Simulation summary

ordered NiGe0.5Si0.5 (Pmn2_1, No. 31) (on the lattice of Pd2GeSi) was studied in PBEsol, where its DOS within ~0.2 eV of EF equals 0.415 states/eV per atom.
Within PBE, Hf2Zr3In (P-6m2, No. 187) is found to have a DOS within ~0.2 eV of EF of 0.865 states/eV per atom.
Co5Cu3 (P-6m2, No. 187) was studied in AM05, where its DOS within ~0.2 eV of EF equals 0.852 states/eV per atom, its spin polarisation in the vicinity of the Fermi level equals -61.33 % and its max. atomic spin moment ms equals 1.652 μB.
RuWO5 (I4mm, No. 107) (at 1.5 GPa) was studied in PBEsol, where its DOS within ~0.2 eV of EF equals 0.588 states/eV per atom, its spin polarisation in the vicinity of the Fermi level equals -9.81 % and its max. atomic spin moment ms equals 0.351 μB.
Pt2Mo-type VNi2 (Immm, No. 71) (+2% uniaxial strain along [100]) was studied in LDA, where its DOS within ~0.2 eV of EF equals 0.855 states/eV per atom and its average Fermi velocity equals 3.429 10⁵ m/s.
Within LAK, InAuO (Cmme, No. 67) is found to have a DOS within ~0.2 eV of EF of 0.060 states/eV per atom.
CuBr2 (C2/m, No. 12) (at 3 GPa) was studied in PBE, where its DOS within ~0.2 eV of EF equals 0.829 states/eV per atom and its average Fermi velocity equals 3.044 10⁵ m/s.
Within PBE, Au3In2 (P-3m1) (-1% biaxial strain in the (0001) plane) is found to have a DOS within ~0.2 eV of EF of 0.299 states/eV per atom and an avg. in-plane stress (+ = tension) of -1.406 GPa.
VCrMo2N4 (P-3m1) (-2.4% biaxial strain in the (0001) plane) was studied in PBE (remark: doubtful), where its DOS within ~0.2 eV of EF equals 0.575 states/eV per atom, its E_strain equals 23.81 meV atom⁻¹ and its avg. in-plane stress (+ = tension) equals -17.71 GPa.
HgGeSb2 (R3m) (+1.6% uniaxial strain along [0001]) was studied in PBEsol, where its DOS within ~0.2 eV of EF equals 0.335 states/eV per atom, its E_strain equals 1.268 meV atom⁻¹ and its uniaxial stress (+ tensile, − compressive) equals 0.788 GPa.
Within revPBE, CsCl-type TiFe (remark: doubtful) is found to have a DOS within ~0.2 eV of EF of 0.279 states/eV per atom and an average Fermi velocity of 3.939 10⁵ m/s.
Ag2CuSn (Pm) was studied in PBEsol, where its DOS within ~0.2 eV of EF equals 0.278 states/eV per atom.
ordered Co2Ge0.5Si0.5 (P-6m2, No. 187) was studied in r2SCAN, where its DOS within ~0.2 eV of EF equals 0.849 states/eV per atom.
MoN (P6_3/mmc, No. 194) (on the lattice of NbN) was studied in PBE, where its DOS within ~0.2 eV of EF equals 0.919 states/eV per atom, its average Fermi velocity equals 3.348 10⁵ m/s, its shear modulus (VRH average) equals 81.13 GPa, its Hill-averaged Young's modulus equals 220.5 GPa, its C11 equals 409.7 GPa and its C12 equals 205.3 GPa. In experiments on unstrained MoN (P63mc), the shear modulus is 190 GPa (ultrasonic sound velocities).
Within r2SCAN, MoTaS4 (P-6m2, No. 187) is found to have a DOS within ~0.2 eV of EF of 0.376 states/eV per atom.
Within PBEsol, a sheet of SnZrS2Te2 (+1.5% biaxial strain in its plane) is found to have a DOS within ~0.2 eV of EF of 0.299 states/eV per atom.
Within PW91, L12 Pd3Fe is found to have a DOS within ~0.2 eV of EF of 0.835 states/eV per atom, an average Fermi velocity of 2.841 10⁵ m/s, a spin polarisation in the vicinity of the Fermi level of -48.79 % and a max. atomic spin moment ms of 3.297 μB. When it is measured, the ordered moment is 2.73 μB (AuCu3 type, for Fe, literature value, atomic order possibly incomplete).
Ga3AlN3P (P3m1, No. 156) was studied in PBEsol, where its DOS within ~0.2 eV of EF equals 0.061 states/eV per atom.
YTaP2Cl2 (R-3m, No. 166) (at 6 GPa) was studied in r²SCAN+rVV10, where its DOS within ~0.2 eV of EF equals 0.430 states/eV per atom.
AgGaOSe (R3m, No. 160) was studied in SCAN, where its DOS within ~0.2 eV of EF equals 0.220 states/eV per atom and its average Fermi velocity equals 4.062 10⁵ m/s.
Within r2SCAN, ordered Hf0.25Ti0.75Si (Pm, No. 6) (+1% biaxial strain in the (001) plane) is found to have a DOS within ~0.2 eV of EF of 0.268 states/eV per atom, an E_strain of 2.660 meV atom⁻¹ and an avg. in-plane stress (+ = tension) of 2.930 GPa.
Within LDA, Ba2OsAlS6 (Fm-3m, No. 225) is found to have a DOS within ~0.2 eV of EF of 0.776 states/eV per atom.
TaN (Fm-3m, No. 225) (on the lattice of ZrN) was studied in PBEsol, where its DOS within ~0.2 eV of EF equals 0.488 states/eV per atom, its shear modulus (VRH average) equals 77.42 GPa, its Hill-averaged Young's modulus equals 206.0 GPa, its C11 equals 406.3 GPa, its C12 equals 100.9 GPa and its C44 equals 47.31 GPa. Experiment gives unstrained TaN (hexagonal) a Young's modulus of 590 GPa.
Within RPBE, EuGe2-type CaSi2 is found to have a DOS within ~0.2 eV of EF of 0.177 states/eV per atom and an average Fermi velocity of 6.194 10⁵ m/s.